B2 CsAu | hybrid DFT (HSE06) | calculated E_gap: 1.23 eV [observed: optical gap 2.6 eV (optical absorption)]
ordered GeS0.5Se1.5 (Cm) | HSE06+D3(BJ) | effective mass of electrons: 0.46 m_0
ZrRuBr6 (P31m) | TM (remark: doubtful: it includes the strain energy of another functional's geometry) | E_form: -1.19 eV per atom
Na2NiZnO4 (P2/m), under uniaxial strain of -2.4% in the [100] direction | r2SCAN+rVV10 | volume: 9.8 Å^3/atom
MgTe (R-3m), +1% (0001) biaxial strain | PBEsol+D3(BJ)+SOC | calculated E_gap: 1.79 eV [observed: unstrained MgTe (F-43m): band gap 3.6 eV]
Rb2AcBiS4 (P2/m), at 6 GPa | DFT (PBEsol) | calculated E_gap: 2.00 eV
AcY2Tl3Te6 (C2/m) | DFT (r2SCAN) | hole conductivity effective mass (directional harmonic mean): 0.246 m_0 | ΔE_mix vs. R-3m AcTlTe2 and R-3m YTlTe2: 9.552 meV/atom
In2Al5As4Bi3 (R3m), under uniaxial strain of -1.6% in the [1-100] direction | DFT (PBEsol) | elastic strain energy: 1.613 meV/atom | σ (uniaxial, tension positive): -1.140 GPa
Cs2KOCl (P4/mmm) | vdW-DF3-opt1 | volume: 32.6 Å^3/atom
BaCuAlSi2 (I-4m2) | hybrid DFT (HSE06) | volume: 19.8 Å^3/atom
Mg6SiO8 (Fm-3m) | LDA+U | hole conductivity effective mass (directional harmonic mean): 2.364 m_0
orthorhombic Cd2SnO4, +2.4% (100) biaxial strain | evGW@r2SCAN | calculated E_gap: 1.83 eV